First-principles data

La4CoBi2 in Cmmm was studied in GGA-PBEsol, where its transverse speed of sound in a polycrystal equals 1.651 km/s and its elastic Debye temperature equals 178.1 K. Within GGA-PBEsol, MgZrRuRh in P-43m is found to have a transverse speed of sound in a polycrystal of 3.018 km/s and an elastic Debye temperature of 399.1 K. Within GGA-PBEsol, GaO in Imm2 is found to have a transverse speed of sound in a polycrystal of 2.940 km/s and an elastic Debye temperature of 391.2 K. Ru2Pt4CoCu in C222 was studied in GGA-PBEsol, where its transverse speed of sound in a polycrystal equals 2.696 km/s and its elastic Debye temperature equals 375.5 K. Pb3BeSSe3 in Cm was studied in r²SCAN, where its transverse speed of sound in a polycrystal equals 1.360 km/s and its elastic Debye temperature equals 149.2 K. WCo4Al5 in P4/mmm was studied in GGA-PBEsol, where its transverse speed of sound in a polycrystal equals 3.103 km/s and its elastic Debye temperature equals 452.3 K. Within r²SCAN, LaY4 in I4/m is found to have a transverse speed of sound in a polycrystal of 1.867 km/s and an elastic Debye temperature of 191.3 K. ScAgAlSn in Pmmm was studied in HSE, where its transverse speed of sound in a polycrystal equals 2.673 km/s and its elastic Debye temperature equals 328.8 K. AgInTe2 in Amm2 was studied in MACE-MPA-0 (machine-learned potential), where its transverse speed of sound in a polycrystal equals 1.170 km/s and its elastic Debye temperature equals 120.2 K. When AgInTe2 (I-42d) is measured, the transverse speed of sound is 1.5 km/s (at room temperature, by ultrasonic pulse-echo, on a polycrystal) and the Debye temperature is 155.9 K (extrapolated to 0 K). FePdS2 in P-6m2 was studied in HSE, where its transverse speed of sound in a polycrystal equals 2.384 km/s and its elastic Debye temperature equals 308.8 K. AlB4P3As2 in R3m was studied in GFN1-xTB (tight binding), where its transverse speed of sound in a polycrystal equals 4.682 km/s and its elastic Debye temperature equals 639.4 K. Within r²SCAN, Cd3Hg2S5 in Imm2 is found to have a transverse speed of sound in a polycrystal of 1.663 km/s and an elastic Debye temperature of 189.2 K. CsHgCl3 in Pm-3m (on the lattice of CsPbCl3) was studied in MACE-MPA-0 (machine-learned potential), where its transverse speed of sound in a polycrystal equals 0.970 km/s and its elastic Debye temperature equals 96.26 K. Within HSE, Ag is found to have a transverse speed of sound in a polycrystal of 1.684 km/s and an elastic Debye temperature of 216.3 K. Experimentally, it has a transverse speed of sound of 1.59 km/s (293 K, isotropic solid) and a Debye temperature of 225 K (compiled low-temperature limit). PtSiGe in I-4 was studied in MACE-MPA-0 (machine-learned potential), where its transverse speed of sound in a polycrystal equals 1.783 km/s and its elastic Debye temperature equals 231.2 K. Within PET-OMAD-S (machine-learned potential), HfV2C2 in C2/m (ordered, space group C2/m) is found to have a transverse speed of sound in a polycrystal of 3.579 km/s and an elastic Debye temperature of 523.6 K. Ta4RuFe3 in P4/mmm was studied in GGA-PBEsol, where its transverse speed of sound in a polycrystal equals 2.272 km/s and its elastic Debye temperature equals 313.4 K. EuRuAs in P4/nmm was studied in r2SCAN+D3(BJ), where its transverse speed of sound in a polycrystal equals 2.427 km/s and its elastic Debye temperature equals 292.4 K. Sr3Fe2O4I2 in I4/mmm was studied in GGA-PBEsol, where its transverse speed of sound in a polycrystal equals 2.038 km/s and its elastic Debye temperature equals 250.8 K. VCoGe in F-43m was studied in GGA-PBEsol, where its transverse speed of sound in a polycrystal equals 3.568 km/s and its elastic Debye temperature equals 498.2 K. Within GGA-PBEsol, Sr2FeCuP2 in P-6m2 (remark: not the ground state) is found to have a transverse speed of sound in a polycrystal of 2.837 km/s and an elastic Debye temperature of 346.0 K. Within GGA-PBEsol, Ca5CrNi2O8 in P4/mmm is found to have a transverse speed of sound in a polycrystal of 3.941 km/s and an elastic Debye temperature of 573.0 K. Within GGA-PBEsol, Pd8Mn in I4/mmm is found to have a transverse speed of sound in a polycrystal of 2.359 km/s and an elastic Debye temperature of 324.2 K. Within GGA-PBEsol, UCoSb2 in P4/nmm (remark: not the ground state) is found to have a transverse speed of sound in a polycrystal of 1.942 km/s and an elastic Debye temperature of 237.8 K. SrFeRhAs2 in F222 (ordered, space group F222) was studied in PET-OMat-S (machine-learned potential), where its transverse speed of sound in a polycrystal equals 2.190 km/s and its elastic Debye temperature equals 270.9 K. SnHg3S4 in P-43m was studied in GGA-PBEsol (remark: doubtful: two programs disagree under PBEsol), where its transverse speed of sound in a polycrystal equals 0.716 km/s. La4PdPt3Si4 in P1 (ordered, space group P1) was studied in PET-OMat-S (machine-learned potential), where its transverse speed of sound in a polycrystal equals 1.764 km/s and its elastic Debye temperature equals 210.2 K. Within SevenNet-l3i5 (machine-learned potential), Mg4SSe2Te in C2 is found to have a transverse speed of sound in a polycrystal of 2.303 km/s and an elastic Debye temperature of 254.4 K. rock-salt InN in Fm-3m (on the lattice of HfN) was studied in GGA-PBEsol, where its transverse speed of sound in a polycrystal equals 3.859 km/s and its elastic Debye temperature equals 570.8 K. Experimentally, unstrained InN (wurtzite, P63mc) has a Debye temperature of 660 K (calorimetric, calorimetry). Within SG4, Cd3Be2Se5 in Imm2 is found to have a transverse speed of sound in a polycrystal of 2.058 km/s and an elastic Debye temperature of 241.7 K. Ba3SnS4 in Pmm2 was studied in GGA-PBEsol, where its transverse speed of sound in a polycrystal equals 2.066 km/s and its elastic Debye temperature equals 220.9 K. Within rev-vdW-DF2, AsS2 in Pa-3 is found to have a transverse speed of sound in a polycrystal of 1.892 km/s and an elastic Debye temperature of 237.1 K.